DFT results

[r2SCAN meta-GGA] SnIn2GeN4 (I-42m): volume = 15.1 Å³/atom
[r2SCAN meta-GGA] ZnHg2TeSSe (P21): lowest optical phonon at the zone centre (negative if imaginary) = 21.84 cm⁻¹
[DFT-LDA] AgCu4Sn (F-43m): formation energy = 0.02 eV/atom
[r2SCAN+rVV10] InGa2AlSb4 (P-42m), +1% (001) biaxial strain: volume = 30.5 Å³/atom
[r2SCAN+rVV10] CaNiPd (Imma): density of states within about 0.2 eV of the Fermi level = 0.704 states/eV per atom
[r2SCAN+SOC] NaBr3 (P-1): calculated smallest direct gap = 1.947 eV
[r2SCAN meta-GGA] CdAs2 (P43212) (remark: without LO-TO splitting): highest zone-center phonon frequency = 266 cm-1
[PET-OMAD-S (machine-learned potential)] In2SnS (I-42d): bulk modulus = 42 GPa
[HSE06 hybrid DFT] CsCl-type RhIn (Pm-3m), +0.8% (110) biaxial strain: volume = 16.5 Å³/atom; vs experimental value: unstrained RhIn (Pm-3m): volume 16.32 Å³/atom (diffraction)
[HSE06 hybrid DFT] BaLa (P-3m1): elastic constant C33 = 33.19 GPa, elastic constant C44 = 4.59 GPa, Poisson's ratio (Hill average) = 0.292, longitudinal speed of sound in a polycrystal = 2.310 km/s, transverse speed of sound in a polycrystal = 1.252 km/s, elastic Debye temperature = 112.8 K
[MS-PBEl] Pb4S2SeTe (P4mm), uniaxial strain ε = +3% along [100]: energy relative to the unstrained cell = 4.365 meV/atom, uniaxial stress, positive in tension = 1.538 GPa
[DFT (PBEsol)] chalcopyrite CuGaTe2, uniaxial strain ε = +0.75% along [001]: calculated band gap = 0.34 eV; vs experimental value: unstrained CuGaTe2 (I-42d): band gap 1.2 eV
[r2SCAN meta-GGA] NaLiBF5 (C2/c): volume = 11.3 Å³/atom
[r2SCAN meta-GGA] RhGeO4 (Cmmm), [010] axis strained by +2%, remaining dimensions unchanged: density of states within about 0.2 eV of the Fermi level = 0.506 states/eV per atom, energy relative to the unstrained cell = 6.786 meV/atom, uniaxial stress, positive in tension = 10.40 GPa
[r2SCAN+SOC] Y3Si2 (P4/mbm): density of states within about 0.2 eV of the Fermi level = 0.811 states/eV per atom
[DFT (PBEsol)] pseudowollastonite-type SrSiO3, +3.6% (001) biaxial strain: lowest optical phonon at the zone centre (negative if imaginary) = 77.42 cm⁻¹, mean electronic relative permittivity = 2.768, long-wavelength refractive index (mean over directions) = 1.664; vs experimental value: unstrained SrSiO3 (C2/c): refractive index 1.634 (at 656 nm, greatest principal value, immersion method)
[r2SCAN+D3(BJ)-ATM] BaGaAlTe4 (P4/nbm): formation energy = -1.00 eV/atom
[PET-OMat-S+D3(BJ) (machine-learned potential)] AuGaTe2 (P1), -0.5% (001) biaxial strain: volume = 27.9 Å³/atom
[BLYP] SrAl2 (I41/amd), on the lattice of SrZn2: density of states within about 0.2 eV of the Fermi level = 0.697 states/eV per atom
[MS2] Mg3STe2 (Imm2): calculated smallest direct gap = 2.728 eV
[HSE06 hybrid DFT] CdZn3SSe3 (P3m1): calculated smallest direct gap = 1.870 eV
[r2SCAN meta-GGA] Ta3AsP2 (P-6m2): lattice constant a = 3.345 Å, lattice constant c = 10.09 Å, density = 11.55 g/cm³, mean distance to the nearest neighbour = 2.544 Å
[DFT (PBEsol)] BaAgSi (P63/mmc): formation energy = -0.32 eV/atom
[DFT (PBEsol)] In3Al2Bi2 (C2/m), constrained to the In3Ga2Bi2 lattice: mean distance to the nearest neighbour = 2.792 Å, mean distance from the Al site to its 6 nearest neighbours = 2.825 Å
[DFT-LDA] LaNaOSe (P4/nmm): mean electron effective mass = 0.28 m_e
[HSE06 hybrid DFT] In5PAs2Sb2 (R3m) (remark: doubtful: it includes the strain energy of another functional's geometry): formation energy = -0.26 eV/atom
[DFT (PBEsol)] Pd3Hg (I4/mmm), constrained to the Pd3In lattice: lowest optical phonon at the zone centre (negative if imaginary) = 125.5 cm⁻¹
[AM05] BSiSbN4 (R3): calculated smallest direct gap = 2.869 eV
[PBEsol+D3(BJ)] Mg6Ga3Si2Ge (C2), -2.4% biaxial strain in the (001) plane, other dimensions held: density of states within about 0.4 eV of the Fermi level = 0.215 states/eV per atom
[TASK] Li2TaNbO6 (Amm2), +1% (001) biaxial strain: calculated band gap = 4.58 eV
[Stillinger-Weber (force field)] HgZnSe2 (P63mc) (remark: without LO-TO splitting): highest zone-center phonon frequency = 317 cm-1
[r2SCAN+D4] ZnO, +2.4% (10-10) biaxial strain, out-of-plane dimension fixed: energy relative to the unstrained cell = 13.65 meV/atom, mean in-plane stress, positive in tension = 7.407 GPa